First-principles data

According to LAK, Cs₂ZnSn₃Se₈ (cesium zinc tin selenide) (P2₁2₁2₁) has a lattice constant a of 7.986 angstrom, a lattice constant b of 13.039 angstrom and a c lattice constant of 18.911 angstrom. Experimentally, Cs2ZnSn3Se8 (P212121) has a = 7.815, b = 12.653, c = 18.375 Å (293 K, diffraction, on the paper's own axes). According to vdW-DF2, Mn₃Al₂Si₃O₁₂ (Ia-3d) has a K0 of 151 GPa. Experimentally, it has a bulk modulus of 178.8 GPa (Brillouin scattering). According to r2SCAN+rVV10, rock-salt neodymium mononitride has an E_form of -1.67 eV per atom. Measurements on it find a formation enthalpy of -327 kJ/mol (rock salt). At the HSE06 hybrid DFT level, SrTa2O6 (Pnma) shows a theoretical minimum vertical gap between the valence and conduction bands of 4.82 eV. In experiments on it, the band gap is 4.4 eV (orthorhombic). According to optB86b-vdW, molybdenum(II) iodide (Cmce) has an E_form of -0.35 eV per atom. In experiments on MoI2 (Cmce), the formation enthalpy is -105 kJ/mol. According to PET-OMat, harmonic, on a structure that the potential relaxed and DFT didn't, PbF2 (Fm-3m) (remark: without LO-TO splitting) has a highest Γ-point phonon frequency of 237 cm⁻¹. In the lab, PbF2 (Fm-3m) shows a highest zone-centre phonon of 257 cm⁻¹ (300 K, Raman scattering). At the r2SCAN meta-GGA level, spinel mercury chromium selenide shows a theoretical VBM–CBM gap of 0.00 eV. Measurements on HgCr2Se4 (Fd-3m) find a band gap of 0.27 eV (4.2 K, optical absorption edge at liquid helium temperature). According to revPBE, caesium thiocyanate (Pnma) (remark: it relaxed far from the starting structure) has a theoretical VBM–CBM gap of 4.10 eV. At the BEEF-vdW level, lithium nitrate (R-3c) shows a theoretical minimum vertical gap between the valence and conduction bands of 3.48 eV. At the rev-vdW-DF2 level, Li₂PbGeS₄ (I-42m) shows a volume of 20.8 Å³/atom. According to LAK, Laves phase CsBi2 (Fd-3m) has a volume of 41.9 Å³/atom. At the rVV10 level, antifluorite dimagnesium plumbide shows a second-order elastic constant C33 of 53.7 GPa, a second-order elastic constant C44 of 23.6 GPa and a second-order elastic constant C66 of 23.6 GPa. Measurements on it find a C44 of 30.9 GPa. According to DFT (PBE), kagome metal CsTi₃Bi₅ has an E_form of -0.32 eV per atom. At the DFT (PBEsol) level, CsAg₅Te₃ (cesium silver telluride) (P4₂/mnm) shows a volume of 26.2 Å³/atom. Measurements on CsAg5Te3 (P42/mnm) find a volume of 27.51 Å³/atom (diffraction). According to SCAN, matlockite-type barium fluoride chloride (P4/nmm) has an E_form of -3.66 eV per atom. At the r2SCAN0 level, Na2Ga2GeS6 (Fdd2) (on the r2SCAN structure) shows a theoretical minimum vertical gap between the valence and conduction bands of 4.85 eV. Experiment gives Na2Ga2GeS6 (Fdd2) a band gap of 3.29 eV (orthorhombic). At the PBE+U level, spinel disodium molybdate shows a static dielectric constant of 6.9. When it is measured, the static permittivity is 4.1 (ceramic, microwave, 13.394 GHz). According to r2SCAN0, vacancy-ordered double perovskite cesium hexabromotellurate (geometry from r2SCAN plus rVV10 nonlocal correlation) has a theoretical VBM–CBM gap of 3.26 eV. Experimentally, it has an optical gap of 2.2 eV (optical). At the BLYP level, KAl₃(SO₄)₂(OH)₆ (R-3m) shows a theoretical minimum vertical gap between the valence and conduction bands of 5.79 eV. According to rev-vdW-DF2, stannite-type CZGSe has a lattice constant a of 5.619 angstrom and a c lattice constant of 11.254 angstrom. As measured, it has a = 5.61 Å (reported as stannite, Cu/Zn disorder likely, X-ray diffraction). At the SCAN level, argyrodite-type Ag₇AsS₆ shows an E_form of -0.13 eV per atom. Measurements on Ag7AsS6 (P213) find a formation enthalpy of -201 kJ/mol (by electromotive force measurements). At the rev-vdW-DF2 level, zircon-type gadolinium orthovanadate shows a lattice constant a of 7.226 angstrom and a c lattice constant of 6.353 angstrom. In the lab, GdVO4 (I41/amd) shows a = 7.211, c = 6.35 Å (zircon type, X-ray diffraction). At the SCAN level, praseodymium scandium oxide (Pnma) shows an E_form of -3.82 eV per atom. At the BEEF-vdW level, Co₃Sn₂S₂ (cobalt tin sulfide) (R-3m) shows an E_form of -0.29 eV per atom. At the PBE+D3 level, mercury dichloride (Pnma) shows an E_form of -0.73 eV per atom. In experiments on it, the formation enthalpy is -53.4 kcal/mol (291 K). At the SCAN level, AlV₄S₈ (aluminum vanadium sulfide) (F-43m) shows a magnetic moment per atom of 0.38 μB per atom. According to PBE0, NaCl-type ytterbium monoarsenide has a theoretical VBM–CBM gap of 0.00 eV. In experiments on it, the band gap is 0 eV (a metal, no gap). At the HSE06 hybrid DFT level, spinel disodium tungstate shows an E_form of -2.16 eV per atom. In experiments on it, the formation enthalpy is -2.29 eV/atom (298 K). According to revPBE, Mn₂Al₃Si₃O₁₁(OH)₃ (P2₁/m) (remark: in its own antiferromagnetic order) has a magnetic moment per atom of 0.00 μB per atom. According to r2SCAN+D3, rock-salt EuTe (Fm-3m) has a spin magnetic moment of Eu of 6.89 μ_B. Measurements on it find an ordered moment of 6.94 μB (NaCl type, for Eu, extrapolated to 0 K). At the HSE06 hybrid DFT level, γ-CuI (F-43m) shows a K0 of 37 GPa. As measured, it has a bulk modulus of 35.5 GPa. At the RPA level, B19 TiPt (Pmma) (single point on the r2SCAN geometry) shows a binding energy per atom relative to free atoms of 6.05 eV per atom.